Calculated properties

Compound	Symmetry	Functional	Remark	Top optical phonon [cm⁻¹]	experiment
RhSbTe	P2_13, cubic	r²SCAN	without LO-TO splitting	217	-
CaSn3S4	Pm, monoclinic	r2SCAN+rVV10	without LO-TO splitting	282	-
Ni2ScSbO6	R3, rhombohedral	PBEsol+U	without LO-TO splitting	686	highest zone-centre phonon 723 cm⁻¹ (polycrystal, unpolarised Raman)
AlV2O4	I41/amd	r2SCAN+U	has imaginary modes; without LO-TO splitting	759	-
Ba2CaSnS4	P2/m, monoclinic	r2SCAN+rVV10	has imaginary modes; without LO-TO splitting	241	-
Ba2CaMgAl2F14	C2/c, monoclinic	r²SCAN	without LO-TO splitting	672	-
CaMoO3	P2_1/c, monoclinic	r2SCAN+U	without LO-TO splitting	744	-
Sc3O	P6_322, hexagonal	r²SCAN	has imaginary modes; without LO-TO splitting	366	-
Rb3FeF6	Fm-3m	r2SCAN+U	has imaginary modes; without LO-TO splitting	541	-
CaSn2O5	P-1, triclinic	r²SCAN	without LO-TO splitting	716	-
LiSrAs	Pnma, orthorhombic	r²SCAN	without LO-TO splitting	356	-
CoIrF6	R-3, rhombohedral	r2SCAN+U	without LO-TO splitting	619	-